DFT results

## SrMn2As2 (P-3m1, No. 164)
BLYP results
remark: doubtful: so small a gap may close between the k-points
calculated band gap: 0.05 eV

## hcp Zn, pressure: 6 GPa
SCAN results
calculated band gap: 0.00 eV
expt.: Zn (P63/mmc) at ambient pressure: band gap 0 eV (a metal, no gap)

## Rb4GaVF12 (P-3m1, No. 164), uniaxially strained by +1.5% along [0001]
r2SCAN+D3(BJ) results
calculated band gap: 1.14 eV

## Ti2HfCN2 (P-3m1, No. 164), in the unit cell of Ti2VCN2
DFT (PBE) results
calculated band gap: 0.00 eV

## BaPt2S3 (P4_12_12, No. 92), (001) biaxial strain, ε∥ = +1.6%, ε⊥ = 0
HSE06@PBE results
calculated band gap: 1.88 eV

## Ga8TeSe7 (P3m1), +1.5% uniaxial strain along [11-20]
vdW-DF-C09 results
calculated band gap: 0.43 eV

## Al2SeS (P-6m2, No. 187)
HSE06@PBE results
calculated band gap: 2.02 eV

## GeSi15 (Amm2, No. 38), (010) biaxial strain, ε∥ = +1.5%, ε⊥ = 0
r2SCAN meta-GGA results
calculated band gap: 0.75 eV

## InY6Li (P-6m2, No. 187)
r2SCAN meta-GGA results
calculated band gap: 0.00 eV

## Pt3Fe (P4/mmm, No. 123), ε_biax = +3.6% in the (001) plane
revPBE results
calculated band gap: 0.00 eV

## ScNbCo2Bi2 (R3m, No. 160)
DFT-LDA results
calculated band gap: 0.87 eV

## TiO2 (P4_2/nmc, No. 137)
WC results
calculated band gap: 2.37 eV
expt.: TiO2 (anatase, I41/amd): band gap 3.2 eV

## Ta2NbVO10 (Pm)
HSE06 hybrid DFT results
calculated band gap: 2.92 eV

## alpha-CsSnI3 (Pm-3m)
GW (G0W0@PBE) results
calculated band gap: 0.82 eV

## InAlO3 (Cc, No. 9), uniaxially strained by +3% along [010], zero transverse strain
DFT (PBE) results
calculated band gap: 2.07 eV

## NbC (P-6m2, No. 187), in the unit cell of NbN
DFT (PBE) results
calculated band gap: 0.00 eV
expt.: unstrained NbC (phase not stated): band gap 0 eV (a metal, no gap)

## Zr2GeSiO8 (R3m, No. 160)
DFT (PBE) results
calculated band gap: 4.58 eV

## Cu2CdSnSe4 (P-3m1, No. 164), pressure: 5 GPa
HSE06 hybrid DFT results
calculated band gap: 0.00 eV
expt.: Cu2CdSnSe4 (tetragonal, I-42m) at ambient pressure: band gap 0.96 eV

## L10 NiFe, uniaxially strained by +1.6% along [001]
DFT (PBEsol) results
calculated band gap: 0.00 eV

## Ti2S3O (Amm2, No. 38), uniaxially strained by +0.8% along [010]
r2SCAN meta-GGA results
calculated band gap: 0.00 eV

## MnSnCl6 (R3, No. 146), ε_biax = +1% in the (0001) plane
HSE06 hybrid DFT results
calculated band gap: 3.18 eV

## KCdI3 (Pm-3m, No. 221)
r2SCAN meta-GGA results
calculated band gap: 0.17 eV

## AgAu2In3 (P3m1, No. 156)
RPBE results
calculated band gap: 0.00 eV

## TaAg3 (Pm-3m, No. 221), in the unit cell of TaRu3
PBE+SOC results
calculated band gap: 0.00 eV

## wurtzite AlAs (P63mc)
RPBE+D3 results
calculated band gap: 1.82 eV
expt.: AlAs (zincblende, F-43m): band gap 2.15 eV (300 K, indirect)

## CaCl2 (P42/mnm)
DFT (PBE) results
calculated band gap: 5.31 eV
expt.: CaCl2 (Pnnm): band gap 10.5 eV (single crystal, XPS and quantum yield)

## B3 AlP, ε_biax = +1.6% in the (110) plane
GW (G0W0@LDA) results
calculated band gap: 2.29 eV
expt.: unstrained AlP (zincblende, F-43m): band gap 2.45 eV (298 K, indirect)

## PbBr2 (Pnma, No. 62)
DFT-LDA results
calculated band gap: 2.26 eV

## Na2Mn2AsSb (P4mm)
DFT (PBE) results
remark: not the ground state
calculated band gap: 0.00 eV

## CsAgO (I4/mmm, No. 139), I4/m before relaxation
HSE06@PBE results
calculated band gap: 2.95 eV

## Al6N5P (P3m1, No. 156), ε_biax = +1% in the (0001) plane
DFT (PBEsol) results
calculated band gap: 0.00 eV

## Al3As2Sb (Imm2), +0.8% uniaxial strain along [100]
r2SCAN+rVV10 results
calculated band gap: 1.33 eV